Computed values

| Crystal | Symmetry | Case | measured | Functional | Remark | Result |
|---|---|---|---|---|---|---|
| Fe3Tl2B2 | No. 65 | - | - | r²SCAN | doubtful: it includes the strain energy of another functional's geometry | E_f 0.35 eV/atom |
| U2BiN2 | No. 139 | +2.4% (001) biaxial strain, out-of-plane dimension fixed | - | WC | - | net spin moment 0.61 Bohr magnetons per atom |
| SrMoS3 | No. 221 | - | - | HSE03 | - | DOS within ~0.2 eV of E_F 0.458 states/eV per atom |
| bcc elemental iron | - | ε_[111] = -1.6%, uniaxial | unstrained Fe (bcc, Im-3m): ordered moment 2.2 μB (for Fe, 0 K, neutron diffraction) | MVS | - | DOS within ~0.2 eV of E_F 0.618 states/eV per atom; Fermi-surface average of v_F 5.043 10⁵ m/s; DOS spin polarization near E_F -62.89 %; highest spin moment of any atom 2.665 μ_B |
| Al2NbB4 | No. 71 | - | - | r²SCAN | - | DOS within ~0.2 eV of E_F 0.215 states/eV per atom |
| TaMnRh2 | P4/mmm | - | - | GGA-PBEsol | - | bulk modulus 225 GPa |
| ZrCo3Ge2Si2 | No. 6 | - | - | DFT-LDA | doubtful: it includes the strain energy of another functional's geometry | E_f -0.39 eV/atom |
| Cs4CdZnSi2 | C2/m | - | - | r²SCAN | - | CBM effective mass 0.50 m₀ |
| Pb3Hg2Zn3S8 | P3m1 | - | - | PET-OMat-S (machine-learned potential) | without LO-TO splitting | ω_max(Γ) 298 cm^-1 |
| WReS4 | No. 164 | - | - | rev-vdW-DF2 | - | volume per atom 17.8 Å3/atom |
| FeIrPt6 | No. 139 | - | - | GGA-PBEsol | - | DOS within ~0.2 eV of E_F 0.899 states/eV per atom; DOS spin polarization near E_F 9.02 %; highest spin moment of any atom 3.130 μ_B |
| CoCu6Al | No. 123 | - | - | r²SCAN | - | net spin moment 0.00 Bohr magnetons per atom |
| SrEu3Mg4 | No. 123 | - | - | PET-OMat-S (machine-learned potential) | - | volume per atom 33.1 Å3/atom |
| Hf5Mn4Fe | P4/mmm | - | - | DFT-LDA | doubtful | minimum optical phonon frequency ω_min at the Γ point (imaginary modes negative) 41.30 cm^-1 |
| MnCdNi2 | I4/mmm | - | - | DFT-LDA | - | DOS within ~0.4 eV of E_F 0.466 states/eV per atom; G_VRH 66.43 GPa; E_VRH 177.1 GPa; maximum zone-centre vibrational frequency of the computational cell 262.8 cm^-1; highest spin moment of any atom 3.344 μ_B; magnetocrystalline anisotropy energy E_MCA (positive favors an easy axis) 0.003 meV per atom |
| dipotassium hexachlororuthenate | No. 164 | - | - | GGA-PBEsol | - | net spin moment 0.22 Bohr magnetons per atom |
| W2Ir3Co3 | No. 187 | biaxial ε_∥ = +0.75%, (11-20) plane | - | GGA-PBEsol | - | volume per atom 13.1 Å3/atom |
| La3Ga4Sn2 | C2/m | - | - | r²SCAN | - | volume per atom 25.9 Å3/atom |
| In4GaAlAs6 | No. 8 | +1.6% (001) biaxial strain, out-of-plane dimension fixed | - | r²SCAN | - | strain energy per atom 6.081 meV per atom; average in-plane normal stress (+ tensile, − compressive) 2.258 GPa |
| RuCoNiAl3 | No. 164 | ordered P-3m1 structure with 100% unlike-atom pairs | - | SevenNet-l3i5 (machine-learned potential) | - | G_VRH 62.88 GPa; E_VRH 169.0 GPa; maximum zone-centre vibrational frequency of the computational cell 324.4 cm^-1; energy relative to the P3m1 ordering -8.398 meV per atom; ν_VRH 0.344; polycrystalline P-wave velocity 6.284 km/s |
| CH7P7O4 | No. 7 | +2% (100) biaxial strain, out-of-plane dimension fixed | - | r²SCAN+D3(BJ) | doubtful | hole eff. mass (directional harmonic avg.) 1.523 m₀ |
| ScY2AlGaN5 | No. 8 | - | - | GGA-PBEsol | without LO-TO splitting | ω_max(Γ) 668 cm^-1 |
| Mg3Cu2Zn2P4 | No. 164 | - | - | PET-MAD-S 1.6 (machine-learned potential) | - | volume per atom 16.2 Å3/atom |
| TlSrF3 | Pm-3m | - | - | MS1 | - | volume per atom 21.5 Å3/atom |
| CoNi2Cu3Al6 | Pm | +4.5% biaxial strain in the (001) plane, other dimensions held | - | r²SCAN | - | DOS within ~0.4 eV of E_F 0.283 states/eV per atom; DOS spin polarization near E_F -9.37 %; highest spin moment of any atom 1.042 μ_B |
| C18H10Cl2O2S2 | P21/c | - | - | r²SCAN+D3(BJ)-ATM | - | CBM effective mass 1.67 m₀ |
| MgCo6As4 | No. 187 | - | - | GGA-PBEsol | - | volume per atom 12.5 Å3/atom |
| RbPbRhF6 | No. 216 | - | - | r²SCAN | doubtful | hole eff. mass (directional harmonic avg.) 5.570 m₀ |
| C28H20N2O4 | No. 15 | at a pressure of 3 GPa | C28H20N2O4 (C2/c) at ambient pressure: volume 9.51 Å³/atom (123 K, diffraction) | rVV10 | - | volume per atom 8.3 Å3/atom |
| C16H12N2O8PtS4 | No. 2 | at a pressure of 8 GPa | - | HISS+SOC | - | CBM effective mass 0.95 m₀ |
| tristrontium aluminate | No. 139 | biaxial ε_∥ = +2.4%, (100) plane | - | MS0 | - | hole eff. mass (directional harmonic avg.) 1.114 m₀ |
| HfIr | No. 123 | - | - | r²SCAN | - | C13 187.7 GPa; C33 348.4 GPa; C44 73.05 GPa; ν_VRH 0.355; polycrystalline P-wave velocity 4.232 km/s; isotropic aggregate V_S 2.007 km/s |